Calculated properties

Ba3CdP2O (space group No. 123) by r2SCAN (remark: doubtful: it includes the strain energy of another functional's geometry) -> formation energy -1.40 eV/atom
TiAl (space group Pnma) by PET-OMAD-S (machine-learned potential) -> formation energy -0.37 eV/atom [lab value: TiAl (P4/mmm): formation enthalpy -80.2 kJ/mol]
Si4GeSn3 (space group No. 8) by SevenNet-0 (machine-learned potential) (remark: doubtful: it relaxed to a cell whose proportions differ from the given one's by over 8%) -> formation energy 0.12 eV/atom
Ba2SrSn3O9 (space group No. 164) by PBE -> formation energy -2.17 eV/atom